Crystal & Symmetry & Method & Volume [Å³/atom] & observed \\
\hline
Y$_{3}$PdAl$_{3}$Si$_{2}$ & P$\bar{6}$2m, #189 & DFT (r2SCAN) & 19 & - \\
Pt$_{3}$Pd$_{2}$Ga & C2/m, #12 & PET-MAD-S 1.6 (machine-learned potential) & 15 & - \\
Ni$_{2}$Si & P$\bar{6}$2m, #189 & DFT (LDA) & 10 & Ni2Si (P63/mmc): volume = 10.51 Å³/atom (diffraction) \\
BaAgCuSeS & C2/m, #12 & BEEF-vdW & 24 & - \\
Ti$_{3}$Ir$_{2}$NiGaSi$_{2}$ & Amm2, #38 & DFT-PBEsol & 14 & - \\
YPt$_{2}$In & P2$_{1}$/m, #11 & DFT-PBEsol & 20 & - \\
Nb$_{2}$Rh$_{2}$InSb & I$\bar{4}$2d, #122 & DFT (r2SCAN) & 20 & - \\
LaCu$_{3}$Ni$_{2}$ & P6/mmm, #191 & DFT (r2SCAN) & 15 & - \\
Cu2SiSe3 & Cmc21 & DFT-PBEsol & 20 & - \\
In$_{7}$GaSe$_{8}$ & R3m, #160 & r2SCAN+D3(BJ) & 29 & - \\
Hf$_{4}$Zr$_{4}$CN & C2/m, #12 & BEEF-vdW & 19 & - \\
KNaTc$_{2}$Cl$_{12}$ & R$\bar{3}$m, #166 & DFT (r2SCAN) & 25 & - \\
CrAs$_{2}$ & Cmc2$_{1}$, #36 & r2SCAN+rVV10 & 15 & - \\
TlO$_{3}$Cl & R3m, #160 & DFT (LDA) & 15 & - \\
Sc4AsP2Se & P4/mmm & HSEsol & 19 & - \\
CsLiI$_{2}$ & P4/nmm, #129 & hybrid DFT (HSE06) & 42 & - \\
L12 Pt$_{3}$In & - & DFT-PBEsol & 16 & volume = 15.86 Å³/atom (diffraction) \\
Ba$_{2}$Sr$_{3}$SnS$_{6}$ & C2, #5 & DFT (r2SCAN) & 29 & - \\
Au$_{6}$AgBi$_{5}$In$_{4}$ & Fmmm, #69 & PET-OMat-S (machine-learned potential) & 24 & - \\
V2W & C2/m & DFT-PBEsol & 14 & - \\
Ta2Ru & P4/mmm & r2SCAN+SOC & 16 & - \\
Hf$_{2}$Zr$_{2}$SnS$_{10}$ & C2/m, #12 & rVV10 & 23 & - \\
Ti$_{9}$In$_{2}$GaN$_{3}$ & P$\bar{3}$m1, #164 & SevenNet-0 (machine-learned potential) & 15 & - \\
SrLaPt$_{2}$P$_{2}$ & P$\bar{3}$m1, #164 & DFT-PBEsol & 21 & - \\